Calculated properties

Crystal & Space group & System & Functional & Atomic volume [Å3/atom] & expt. \\
\hline
B$_8$N$_{12}$O$_7$Sr$_9$ & Pm & - & r2SCAN+rVV10 & 14 & - \\
BaCu$_3$GeO & I4/mmm & - & r2SCAN+rVV10 & 16 & - \\
Ag$_3$KMg$_4$O$_{16}$P$_4$ & P6$_3$ & - & r²SCAN & 13 & - \\
HfMo2O8 & P-31c & - & r2SCAN+rVV10 & 15 & - \\
N$_3$TaTi$_2$ & P6$_3$/mmc & - & r²SCAN & 10 & - \\
Pd6Zn2Si & P-62m & - & r²SCAN & 14 & - \\
Co$_4$Ga$_2$Sc$_9$Si & P4/mmm & - & r²SCAN & 18 & - \\
Ag20Ge10OS20 & P-1 & - & HSE06 & 23 & - \\
C$_8$Ta$_6$Zr$_3$ & P-31m & spin polarisation off & r²SCAN & 12 & - \\
Pd$_2$SbY & I4/mmm & - & r²SCAN & 19 & - \\
Pt4Al & P4/m & - & PBEsol & 15 & - \\
CaCu$_4$P$_2$ & P4$_2$/mnm & - & PBEsol & 14 & - \\
B2 RhSc & Pm-3m & - & r²SCAN & 17 & volume 16.45 Å³/atom (diffraction) \\
Ta3Os & Pm-3n & - & r²SCAN & 17 & - \\
Sc3ZrN4 & Cmmm & - & r²SCAN & 12 & - \\
Cu$_3$Mg$_2$Pt & R-3m & - & r²SCAN & 15 & - \\